ceria (CeO2) (space group Fm-3m) (biaxial ε∥ = +1.5%, (001) plane) was studied in HSEsol, where its calculated smallest direct gap equals 3.513 eV. Experiment gives unstrained CeO2 (cubic fluorite, Fm-3m) a smallest direct gap of 3.27 eV (powder, UV-vis absorption).
cadmoselite (CdSe) was studied in rSCAN, where its calculated smallest direct gap equals 1.051 eV. As measured, CdSe (P63mc) has a band gap of 1.74 eV (α, 298 K).
In2GaSb3 (space group I-4m2) was studied in LAK, where its calculated smallest direct gap equals 0.319 eV.
Within PBEsol+D3(BJ), BeO (space group P42/mnm) (+0.75% shear strain between [100] and [001]) is found to have a calculated smallest direct gap of 7.241 eV. Experimentally, unstrained BeO (wurtzite, P63mc) has a band gap of 10.5 eV (approximate value).
SrAlSiH (space group P3m1) (biaxial ε∥ = -2.25%, (0001) plane) was studied in PBE0@PBE, where its calculated smallest direct gap equals 2.532 eV.
Within MS2, cubic Li2S (at 1.5 gigapascals) is found to have a calculated smallest direct gap of 5.196 eV.
Cu2O (copper oxide) (space group Pn-3m) (at 20 gigapascals) was studied in GW (G0W0 from PBE), where its calculated smallest direct gap equals 0.659 eV. In the lab, Cu2O (Pn-3m) at ambient pressure shows a band gap of 2.0 eV (0 K).
In2AlN3 (indium aluminum nitride) (space group P-3m1) ([0001], [11-20] shear strain component = +1.5%) was studied in HSE06@PBE, where its calculated smallest direct gap equals 2.260 eV.
Within HSE03, HfNiGe (space group F-43m) (-2.4% biaxial strain in the (001) plane) is found to have a calculated smallest direct gap of 1.345 eV.
Within DFT (PBEsol), ordered ZnSe0.5Te0.5 (space group P-4m2) (biaxial ε∥ = -1.2%, (001) plane) is found to have a calculated smallest direct gap of 0.890 eV. Experiment gives unstrained ZnSe0.5Te0.5 (alloy, F-43m) a band gap of 2.12 eV.
Within DFT (PBE), zinc-blende GaP (space group F-43m) (-1.6% biaxial strain in the (001) plane) is found to have a calculated smallest direct gap of 1.976 eV. In the lab, unstrained GaP (F-43m) shows a smallest direct gap of 2.74 eV.
Within hybrid DFT (HSE06), ScInN2 (space group P4/nmm) is found to have a calculated smallest direct gap of 1.694 eV.
Cs2AgSbCl6 double perovskite (space group Fm-3m) (at 4 GPa) was studied in DFT (PBE), where its calculated smallest direct gap equals 2.288 eV.
Within DFT (PBEsol), fluorite-type SrCl2 (biaxial ε∥ = +1%, (001) plane) is found to have a calculated smallest direct gap of 5.294 eV. Experiment gives unstrained SrCl2 (Fm-3m) a band gap of 7.5 eV (Cl K and L2).
Within DFT-LDA, cubic K3Bi (space group Fm-3m) (at 1.5 GPa) is found to have a calculated smallest direct gap of 0.745 eV.
Within GW (G0W0 from PBE), Sc2GaN3 (space group P-3m1) is found to have a calculated smallest direct gap of 3.024 eV.